Computed values

| formula | space group | system | theory | remark | result | observed |
|---|---|---|---|---|---|---|
| KLiTa2O6 | R3 | - | revPBE | - | calculated band gap Eg 2.67 eV | - |
| Mn2ZnO4 | Imma | +1% biaxial strain parallel to (001) | GGA-PBE | - | maximum spin magnetic moment on a single atom 4.081 μB | - |
| half-Heusler BiNiMg | - | external pressure of 2 GPa | r²SCAN | - | frequency of the lowest Γ-point optical mode (negative values denote imaginary frequencies) 162.7 cm⁻¹ | - |
| GaAs | - | uniaxial strain ∥ [110]: +0.8% | GFN1-xTB (tight binding) | - | cell volume per atom 24.2 A^3/atom | unstrained GaAs (F-43m): volume 22.59 Å³/atom (diffraction) |
| Al2SnSiO6 | P-6m2 | external pressure of 3 GPa | RPBE | - | density of electronic states g(E) within roughly 0.2 eV on either side of the Fermi level 0.224 states/eV per atom | - |
| half-Heusler BiCoZr | - | - | GGA-PBE | without LO-TO splitting | highest optical phonon frequency at Γ 213 cm⁻¹ | - |
| AlGaSb2 | Pm | - | GGA-PBEsol | - | minimum first-shell distance around Ga 2.643 Å; largest Ga–ligand distance in the first coordination shell 2.658 Å | - |
| GaN | - | (0001)-plane biaxial strain: +1.5%, cell clamped out of plane | GGA-PBE | - | frequency of the lowest Γ-point optical mode (negative values denote imaginary frequencies) 137.3 cm⁻¹; mean electronic dielectric constant ε∞ 6.213; n∞ (orientational average) 2.493 | unstrained GaN (wurtzite, P63mc): electronic permittivity 5.35 (high-frequency), refractive index 2.5 |
| face-centered cubic Pb | - | - | GGA-PBE | - | a-axis length 5.041 Å; ρ 10.74 g cm⁻³; average distance from each atom to its closest neighbor 3.565 Å | a = 4.949 Å (293 K), density 11340 kg/m³, or 11.34 g/cm³ (sheet) |
| A15 PdV3 | - | - | GGA-PBE | - | heat of formation -0.14 eV atom⁻¹ | - |
| SnGeSiN4 | Pm | - | GGA-PBEsol | - | calculated direct gap Eg,dir 1.628 eV | - |
| Pb6PAs3 | R-3m | +0.5% biaxial strain parallel to (0001) | GGA-PBEsol | doubtful: the k-mesh, or the interpolation on it, may be too coarse | DOS at EF 0.152 states/eV per atom | - |
| TiHf2ZrS8 | C222 | - | TPSS | doubtful: the gap is so narrow that the bands may be inverted | harmonic mean of the directional hole effective masses 1.097 m0 | - |
| Ba8Sb4OH2 | I4/mmm | +1.2% biaxial strain in the (001) plane | GGA-PBEsol | - | electron band mass 0.17 m0 | - |
| NiSi | Pmmn | +3.6% biaxial strain parallel to (010) | LDA | - | cell volume per atom 11.2 A^3/atom | unstrained NiSi (Pnma): volume 12.15 Å³/atom (diffraction) |
| TaNbN2 | P-6m2 | P-6m2 order with 25% unlike pairs | GGA-PBEsol | - | cell volume per atom 10.4 A^3/atom | - |